Within GGA-PBEsol, Cs₂SiBrI₅ [No. 107] is found to have a ΔHf of -1.11 eV per atom.
Within GGA-PBEsol, Ir₃PtGeSi₃ [No. 6] (remark: doubtful: it includes the strain energy of another functional's geometry) is found to have a ΔHf of -0.67 eV per atom.
Within vdW-DF-cx, Sr₃O₂Se [No. 139] is found to have a ΔHf of -2.55 eV per atom.
lanthana [No. 191] (initially P6̄2m) was studied in GGA-PBE, where its ΔHf equals -3.24 eV per atom. Experimentally, La2O3 (P-3m1) has a formation enthalpy of -1792 kJ/mol (powder, 298.15 K, assessed combustion and solution calorimetry).
Within GGA-PBE, ordered Ta₀.₂₅Nb₀.₇₅Sb [No. 25] is found to have a ΔHf of -0.11 eV per atom.
Within GGA-PBE, Mn₂LaC [No. 180] is found to have a ΔHf of 0.15 eV per atom.
yttria [No. 134] was studied in r2SCAN meta-GGA, where its ΔHf equals -3.44 eV per atom. As measured, Y2O3 (cubic, Ia-3) has a formation enthalpy of -455.4 kcal/mol (298 K).
PbSrNb2O6 [P4/mmm] was studied in GGA-PBE, where its ΔHf equals -2.42 eV per atom.